At the PET-OMAD-S+D3(BJ) (machine-learned potential) level, Mg3ZnO4 (Cmmm, #65) shows a cell volume per atom of 9.2 Å3/atom. According to PBE, MgZn3Sn2Si2N8 (C2, #5) has a cell volume per atom of 12.2 Å3/atom. According to PBE, BaTiO3 (Amm2, #38) has a cell volume per atom of 13.7 Å3/atom. When it is measured, the volume is 12.87 Å³/atom (diffraction). According to PBE, Cu2NF (P-4m2, #115) has a cell volume per atom of 12.1 Å3/atom. At the PBEsol level, WMo3 (P2/m) (+3% uniaxial strain along [100]) shows a cell volume per atom of 15.6 Å3/atom. According to PBE+D4, Hg3Zn (I4/mmm) has a cell volume per atom of 22.0 Å3/atom. At the GFN1-xTB (tight binding) level, In4SbAs3 (P-43m, #215) shows a cell volume per atom of 29.7 Å3/atom. According to GFN1-xTB (tight binding), Al4PSbAs2 (I-4) (+1.6% biaxial strain in the (001) plane) has a cell volume per atom of 22.6 Å3/atom. At the PBE level, Ge2Si5C5 (Cm, #8) (under an applied pressure of 3 GPa) shows a cell volume per atom of 12.8 Å3/atom. According to GFN1-xTB (tight binding), HfZr3Se8 (P-4m2) (at 1 GPa) has a cell volume per atom of 23.8 Å3/atom. At the PBEsol level, Co4Hf4Si7 (I4/mmm) (-1% uniaxial strain along [001]) shows a cell volume per atom of 13.4 Å3/atom. According to r2SCAN, LiAgO (I4/mmm) (started as I4/mmm) has a cell volume per atom of 13.2 Å3/atom. At the PET-OMAD-S (machine-learned potential) level, AuTe2Cl (Cmcm, #63) (under an applied pressure of 1.5 GPa) shows a cell volume per atom of 25.1 Å3/atom. In experiments on AuTe2Cl (Cmcm) at ambient pressure, the volume is 26.16 Å³/atom (diffraction). At the PET-MAD-S 1.6 (machine-learned potential) level, Si7Ge (P-43m, #215) (biaxial ε_∥ = +2.4%, (001) plane) shows a cell volume per atom of 21.0 Å3/atom. At the r2SCAN level, AgCu (P3m1, #156) shows a cell volume per atom of 14.6 Å3/atom. At the r2SCAN level, In3NAs2 (P3m1, #156) shows a cell volume per atom of 23.9 Å3/atom. According to MACE-MPA-0 (machine-learned potential), TaAsO (P21/c) has a cell volume per atom of 15.8 Å3/atom. At the MACE-MPA-0 (machine-learned potential) level, HfZrTiN3 (P-3m1) (P-3m1 order with 33% unlike pairs) shows a cell volume per atom of 11.2 Å3/atom. According to PBE, fluorite-type PtIn2 has a cell volume per atom of 22.8 Å3/atom. When PtIn2 (Fm-3m) is measured, the volume is 21.37 Å³/atom (diffraction). At the optB88-vdW level, HfPtS4 (P2/m, #10) shows a cell volume per atom of 20.8 Å3/atom. According to PBEsol, PbSrHfSnO6 (P4/mmm, #123) has a cell volume per atom of 13.6 Å3/atom. According to PBE, Ba2RuNbO6 (P4/mmm, #123) (biaxial ε_∥ = +1%, (001) plane) has a cell volume per atom of 13.8 Å3/atom. At the PBE level, Ta3CN2 (Amm2, #38) (biaxial ε_∥ = -1%, (001) plane) shows a cell volume per atom of 11.6 Å3/atom. At the LDA level, O1-NiO2 (P-3m1, #164) (biaxial ε_∥ = +0.75%, (0001) plane) shows a cell volume per atom of 9.0 Å3/atom.